Calculations on a neutral silver monovacancy (10-fold site) in Ag5Ge2O6 (P-31m, No. 162) (39-atom cell) with AM05 yield a mean density of states in a window of roughly ±0.4 eV centred on E_F of 0.127 states/eV per atom.
Calculations on a neutral nickel-on-platinum antisite (next to 6 Ni and 6 Pt) in CoPt4Ni3 (C2/m, No. 12) (24-atom cell) with DFT (PBEsol) yield a mean density of states in a window of roughly ±0.4 eV centred on E_F of 1.331 states/eV per atom, a near-E_F spin polarization of -54.90 %, a cell spin magnetic moment of 16 μ_B and a maximum atom-resolved spin moment of 1.961 μ_B.
Calculations on a ruthenium-for-iridium substitution in Ca2Ir2GaAl (C2/c, No. 15) (1 in 8) with HSEsol yield a mean density of states in a window of roughly ±0.4 eV centred on E_F of 0.350 states/eV per atom.
With DFT (PBEsol), we obtain for a neutral silicon monovacancy in Mg2RhSi (P63/mmc, No. 194) (32-atom cell) (remark: doubtful) a mean density of states in a window of roughly ±0.4 eV centred on E_F of 0.321 states/eV per atom.
With r2SCAN+rVV10, we obtain for CoNi (R-3m, No. 166) a mean density of states in a window of roughly ±0.4 eV centred on E_F of 0.996 states/eV per atom, a near-E_F spin polarization of -72.99 % and a maximum atom-resolved spin moment of 1.909 μ_B. As measured, CoNi (alloy, Fm-3m) has an ordered moment of 1.8 μB (for Co, neutron diffuse scattering).
With EV93, we obtain for a neutral Rh-on-Ge antisite (site 1 of 2) in BaCaRh2Ge2 (P4mm) (24-atom cell) a mean density of states in a window of roughly ±0.4 eV centred on E_F of 0.519 states/eV per atom.
Calculations on a neutral titanium monovacancy (10-fold site) in Ti2RhNiSb2 (R3m, No. 160) (24-atom cell) with hybrid DFT (HSE06) yield a mean density of states in a window of roughly ±0.4 eV centred on E_F of 0.019 states/eV per atom.
With DFT (r2SCAN), we obtain for a neutral cobalt-on-iridium antisite in W6IrCo (Pm-3, No. 200) (32-atom cell) a mean density of states in a window of roughly ±0.4 eV centred on E_F of 0.851 states/eV per atom, a near-E_F spin polarization of -11.69 %, a cell spin magnetic moment of 11.99 μ_B and a maximum atom-resolved spin moment of 1.717 μ_B.